With r²SCAN, we obtain for orthorhombic Zr-Rh-Zn compound Zr6RhZn5 (space group Immm) a mean Bader charge (Zr) of 1.21 e, a mean Bader charge (Rh) of -1.97 e and a mean Bader charge (Zn) of -1.06 e.

Calculations on monoclinic Ca2Ag3USe6 (calcium silver uranium selenide) (space group C2/m) with r2SCAN+rVV10 yield a formation energy of -1.19 eV/atom.

Calculations on rhombohedral BiNi2Te3 (bismuth nickel telluride) (space group R-3m) with r2SCAN+rVV10 yield an interband ε2 (3 eV) of 9.0 and an interband ε2 (5 eV) of 7.7.

Calculations on orthorhombic La2P4O13 (space group C222_1) with HSE yield a theoretical band gap of 7.39 eV.

Calculations on monoclinic Ba3Mg2Sb4 (barium magnesium antimonide) (space group C2/m) with r2SCAN+rVV10 yield an interband ε2 (0.5 eV) of 0.95, an interband ε2 (0.75 eV) of 0.76, an interband ε2 (1 eV) of 0.91, an interband ε2 (1.25 eV) of 1.2, an interband ε2 (1.5 eV) of 1.8 and an interband ε2 (2 eV) of 5.2.

Calculations on barytocalcite BaCa(CO3)2 with r2SCAN shifted to the HSE06 gap yield a refractive index at long wavelengths of 1.65, an electronic permittivity of 2.73, a refractive index at 589 nm of 1.67, a birefringence at long wavelengths of 0.147, a birefringence at 589 nm of 0.154 and a Abbe number of 66. When it is measured, the refractive index is 1.525 (at 589 nm, least principal value, mineralogical optical data).

Calculations on hexagonal Hf6Sn2P (hafnium tin phosphide) (space group P-62m) with r²SCAN yield a reflectance (450 nm) of 46 %, a reflectance (550 nm) of 60 %, a reflectance (633 nm) of 53 % and a reflectance (650 nm) of 54 %.

With r²SCAN, we obtain for orthorhombic TiV3B4 (titanium vanadium boride) (space group Pmm2) a mean Bader charge (Ti) of 1.40 e, a mean Bader charge (V) of 1.04 e and a mean Bader charge (B) of -1.13 e.

Calculations on monoclinic C5H12ClN (space group P2_1/c) with r2SCAN+rVV10 yield a mean Bader basin volume (C) of 9.3 Å³, a mean Bader basin volume (H) of 6.1 Å³, a mean Bader basin volume (N) of 10.7 Å³ and a mean Bader basin volume (Cl) of 34.2 Å³.

Calculations on orthorhombic LaYSi3 (lanthanum yttrium silicide) (space group Cmcm) with r²SCAN yield a states at the Fermi level of 0.39 per eV per atom.

Calculations on rhombohedral CuSc2SbO6 (space group R3) with r²SCAN yield a bulk over shear modulus of 2.66, a longitudinal sound speed of 6.46 km/s, a transverse sound speed of 3.23 km/s, a mean sound speed of 3.63 km/s, a Debye temperature of 472 K and a minimum lattice thermal conductivity of 1.4 W/(m K).

With r²SCAN, we obtain for LaHfIn6 (space group P4/mmm) an interband ε2 (0.5 eV) of 108, an interband ε2 (0.75 eV) of 55, an interband ε2 (1 eV) of 30, an interband ε2 (1.25 eV) of 25, an interband ε2 (1.5 eV) of 33 and an interband ε2 (2 eV) of 26.

With r²SCAN, we obtain for Ni2ZrGe (space group Cmcm) an electrons per atom (filled shells, Ni 3d) of 8.8, a band centre from the Fermi level (filled shells, Ni 3d) of -2.15 eV, an electrons per atom (filled shells, Zr 4d) of 3.1, a band centre from the Fermi level (filled shells, Zr 4d) of -2.60 eV, an electrons per atom (filled shells, Ge 4s) of 1.4 and a band centre from the Fermi level (filled shells, Ge 4s) of -9.66 eV.

Calculations on monoclinic LiCrP2O7 (space group P2_1) with r2SCAN+U yield a gap slope with pressure of 46.1 meV/GPa, a theoretical gap slope with log volume of -3.23 eV, a theoretical least direct gap slope with log volume of -3.36 eV, a log moment slope with log volume of 0.03 and a hydrostatic bulk modulus of 70.1 GPa.

With r2SCAN+rVV10 shifted to the HSE06 gap, we obtain for Ge(NH3)2F4 (space group P21/c) an onset of direct absorption at 1 per μm of 8.15 eV, a theoretical onset above band gap of 0.09 eV, an onset of direct absorption at 10 per μm of 9.03 eV, a direct absorption at 589 nm of 0.00 per μm and an efficiency of an ideal solar cell 0.5 μm thick by direct absorption of 0.0 %.

With r²SCAN, we obtain for monoclinic Ba-Au-Sn compound Ba2AuSn (space group P2_1/m) a states at the Fermi level per eV per atom of its element (Ba 5d) of 0.58, a states at the Fermi level per eV per atom of its element (Au 5d) of 0.066, a states at the Fermi level per eV per atom of its element (Sn 5s) of 0.025 and a states at the Fermi level per eV per atom of its element (Sn 5p) of 0.72.

Calculations on Nb2Fe3Pt4 (space group C2/m) with r²SCAN yield a magnetisation of 0.72 T and a spin polarisation at Fermi level of -34 %.

Calculations on tetragonal Ba2Zn4InGe3 (barium zinc indium germanide) (space group P-4m2) with r²SCAN yield a mean Bader charge (Ba) of 1.23 e, a mean Bader charge (Zn) of 0.02 e, a mean Bader charge (In) of -0.12 e and a mean Bader charge (Ge) of -0.80 e.

Calculations on hexagonal ZrH2Cl3 (space group P6_3/mmc) with r2SCAN+rVV10 yield a mean Bader basin volume (Zr) of 13.0 Å³, a mean Bader basin volume (H) of 10.4 Å³ and a mean Bader basin volume (Cl) of 32.4 Å³.

Calculations on monoclinic SrPt8P2 (strontium platinum phosphide) (space group C2/m) with r²SCAN yield a nearest neighbours (Pt–P) of 2.26 Å and a nearest neighbours (Sr–Pt) of 3.16 Å.

Calculations on hexagonal Sr-Au-Al compound SrAuAl (space group P-6m2) with r²SCAN yield a reflectance (450 nm) of 61 %, a reflectance (550 nm) of 60 %, a reflectance (633 nm) of 68 % and a reflectance (650 nm) of 69 %.

With HSE, we obtain for monoclinic Ni5(PO4)2(P2O7)2 (space group P2_1/c) a sizes of the largest moments within atomic spheres (Ni) of 1.84 μB and a sizes of the largest moments within atomic spheres (O) of 0.33 μB.

With r2SCAN+rVV10, we obtain for Ba2InTiS5 (space group Cmc21) a nearest neighbours (Ti–S) of 2.33 Å, a nearest neighbours (In–S) of 2.40 Å and a nearest neighbours (Ba–S) of 3.09 Å.

Calculations on orthorhombic Ni-Rh-Pt compound Ni3Rh2Pt3 (space group Immm) with r²SCAN yield a sizes of spin moments (with spin-orbit coupling, Ni) of 1.01 μB, a sizes of spin moments (with spin-orbit coupling, Rh) of 0.90 μB, a sizes of spin moments (with spin-orbit coupling, Pt) of 0.37 μB and a net spin moment (with spin-orbit coupling) of 5.66 μB per formula unit.